Computed values

compound	space group	system	expt.	functional	remark	result
ordered Al<sub>0.4</sub>Ga<sub>0.6</sub>As	Imm2	-	Al0.4Ga0.6As (alloy, F-43m): band gap = 1.92 eV (film, 296 K, band-edge photoluminescence peak energy, composition by AES)	revTPSS	-	calculated electronic band gap 1.21 eV
GaSnZn<sub>2</sub>	Pmma	-	-	LDA	doubtful: it includes the strain energy of another functional's geometry	enthalpy of formation 0.10 eV/atom
Ag2SiTe3	Imm2	-	-	PET-MAD-S 1.6 (machine-learned potential)	-	modulus of rigidity (Hill average) 13.94 GPa; VRH-averaged elastic modulus E 37.92 GPa; Poisson's ratio (Voigt–Reuss–Hill average) 0.360; longitudinal wave speed c<sub>L</sub> in a polycrystal 3.353 km s⁻¹; S-wave velocity of the polycrystalline material 1.568 km s⁻¹; Debye characteristic temperature from elastic data 168.1 K
Y2Ga4ScAlN8	Amm2	-1% uniaxial strain along [001]	-	PET-OMAD-S (machine-learned potential)	-	ΔE vs. the undeformed cell 0.342 meV atom⁻¹; longitudinal stress in uniaxial tension (+) or compression (−) -0.803 GPa
C<sub>7</sub>H<sub>8</sub>Cl<sub>2</sub>O<sub>4</sub>	C2	-	volume = 11.42 Å³/atom (100 K, diffraction)	rVV10	-	atomic volume 11.0 Å³/atom
W2Zr3N5	P-6m2	-	-	PET-OMat-S (machine-learned potential)	-	bulk elastic modulus 271 GPa
ordered Sn<sub>0.5</sub>Ge<sub>3.5</sub>C	I-4m2	+0.75% uniaxial strain along [100]	-	PBEsol	-	ΔE vs. the undeformed cell 0.410 meV atom⁻¹; longitudinal stress in uniaxial tension (+) or compression (−) 0.899 GPa
Al<sub>4</sub>CeGa<sub>2</sub>Ir	P4/mmm	+6.75% shear strain between [110] and [001]	-	HSE06	-	calculated electronic band gap 0.00 eV
Mn2CuGaN	P4/mmm	-	-	WC	not the ground state	magnetic moment per atom 1.14 μB per atom
ordered RbSbTe<sub>0.5</sub>Se<sub>1.5</sub>	P1	-	-	PBEsol	-	atomic volume 37.4 Å³/atom
BMnZn	Cmmm	-	-	MACE-MPA-0 (machine-learned potential)	-	enthalpy of formation -0.23 eV/atom
Bi<sub>2</sub>CaSn<sub>2</sub>	R-3m	-2% biaxial strain in the (10-10) plane	-	r2SCAN	-	strain along the (10-10) plane normal 1.375 %
ordered Hg<sub>0.5</sub>Zn<sub>0.5</sub>Se	P6<sub>3</sub>mc	-	-	PBEsol	-	frequency of the lowest Γ-point optical mode (negative values denote imaginary frequencies) 22.21 cm-1
Mg3HgZnS5	R3m	+1.5% biaxial strain in the (11-20) plane, other dimensions held	-	PBEsol	-	calculated minimum direct band gap 1.074 eV
CaSe<sub>4</sub>W	P2/c	-	-	PET-MAD-S 1.6 (machine-learned potential)	-	frequency of the lowest Γ-point optical mode (negative values denote imaginary frequencies) 47.89 cm-1
CsYMnCl6	P-31c	-	-	HSE06	-	enthalpy of formation -2.16 eV/atom